First-principles data

CdAu2GeS3Se (space group Cm) was studied in SCAN, where its directionally averaged hole effective mass (harmonic mean) equals 0.446 m₀. Within rev-vdW-DF2, WPtS4 (space group P2/m) is found to have a mean atomic volume of 18.9 Å³ per atom. Within SevenNet-l3i5 (machine-learned potential), CdPt6Sc (space group P4/mmm) is found to have a c44 of 70.40 GPa, an isotropic Poisson ratio (VRH) of 0.360, a polycrystalline P-wave velocity of 4.043 km s⁻¹, a transverse acoustic velocity vT in polycrystalline form of 1.889 km s⁻¹ and a Debye temperature (elastic) of 249.2 K. Within SCAN, SnAgAs (space group C2) is found to have a near-Fermi-level density of states (DOS, window half-width ≈ 0.2 eV) of 0.169 states/eV per atom. Within PET-OMat-S+D3(BJ) (machine-learned potential), C2Cl4N3P (space group Cmcm) (-2% [001] uniaxial strain) is found to have a ΔE vs. the undeformed cell of 0.666 meV/atom and a uniaxial tensile stress (negative in compression) of -0.601 GPa. Within LDA, Ga2Al2NP3 (space group Cm) is found to have a calculated energy band gap of 0.29 eV. Bi2AcLi2K (space group P-3m1) was studied in HSE06 (remark: doubtful: it includes the strain energy of another functional's geometry), where its formation energy per atom equals -0.83 eV/atom. Within HSE06, SnHf4S4Se6 (space group P3m1) (+3% [1-100] uniaxial strain, lateral dimensions fixed) is found to have a calculated energy band gap of 1.02 eV. CdZn3Mg4Se8 (space group C2) (+1.5% [001] uniaxial strain) was studied in r²SCAN-L, where its calculated minimum direct band gap equals 2.132 eV. Within GAM, VSrO2H (space group P4/mmm) (remark: doubtful: it includes the strain energy of another functional's geometry) is found to have a formation energy per atom of -1.60 eV/atom. RuGe (space group Pnma) was studied in r²SCAN, where its mean atomic volume equals 14.7 Å³ per atom. Within PBEsol+DMFT, ordered VS1.5Se0.5 (space group P3m1) (same cell size and shape as Cr2S3Se) is found to have a long-time d-shell moment in the paramagnet (maximum over sites) of 0.422 μB, a maximum instantaneous local moment of a d shell of 1.819 μB and a ratio of the quasiparticle effective mass to the band mass of 1.386. Ru3Mo2Ti (space group P-6m2) was studied in RPA@r²SCAN, where its formation energy per atom equals 0.02 eV/atom. AuCuCs2Cl2Br4 (space group I4/mmm) was studied in r²SCAN, where its me* equals 0.30 m₀. CuNi3Fe2 (space group P4/mmm) (-1.5% equibiaxial strain in (110)) was studied in PBEsol, where its ε⊥ (normal to the (110) plane) equals 1.901 %. AlInPSb (space group P2221) was studied in optPBE-vdW (remark: without LO-TO splitting), where its highest Γ-point phonon frequency equals 353 1/cm. Within PET-OMat-S (machine-learned potential), Ga4N2PAs (space group Cm) (applied [010]–[100] shear of +2.25%) is found to have a ΔE vs. the undeformed cell of 1.310 meV/atom and a shearing stress of 1.080 GPa. GaYB2O6 (space group R-3) was studied in SevenNet-0 (machine-learned potential), where its formation energy per atom equals -2.66 eV/atom. Within HSE06, GaFeInF6 (space group C2) (FM configuration) is found to have a calculated energy band gap of 3.48 eV. RuAsSe (space group P21) (+2% biaxial strain in the (001) plane) was studied in HSE06, where its mean atomic volume equals 17.8 Å³ per atom. UCu2Si2 (space group P4/nmm) (+3% biaxial strain in the (100) plane, other dimensions held) was studied in PBEsol, where its near-Fermi-level density of states (DOS, window half-width ≈ 0.2 eV) equals 1.629 states/eV per atom, its spin polarization near EF equals 79.62 %, its largest local magnetic moment (spin contribution) equals 2.006 μB, its ΔE vs. the undeformed cell equals 25.35 meV/atom and its ⟨σ∥⟩ (tension positive) equals 8.199 GPa. As measured, unstrained UCu2Si2 (I4/mmm) has an ordered moment of 2 μB (for U, neutron powder diffraction). ordered InP0.5As0.5 (space group R-3m) was studied in PET-OMat-S+D3(BJ) (machine-learned potential), where its VRH shear modulus G equals 26.14 GPa, its E_VRH equals 67.38 GPa, its c11 equals 88.99 GPa, its c12 equals 35.37 GPa, its c13 equals 28.62 GPa and its c33 equals 117.1 GPa. Within SCAN+rVV10, Bi3S4 (space group C2/m) is found to have a mean atomic volume of 26.1 Å³ per atom. Within PBEsol, Cr10W (space group C2/m) (+1% equibiaxial strain in (010)) is found to have a mean atomic volume of 11.8 Å³ per atom.